Compound & Space group & Theory & Result & measured \\
\hline
A15 V3Sn & - & r2SCAN & cell parameter a 4.935 angstrom; mass per unit volume 7.504 g/cc; average nearest-neighbor distance 2.540 angstrom; mean interatomic distance between tin and its 12 nearest neighbouring atoms 2.759 angstrom & a = 4.96 Å (X-ray diffraction) \\
tetragonal SrHfNiAs2 & I-4m2 & PBEsol & E_f -0.9 eV/atom & - \\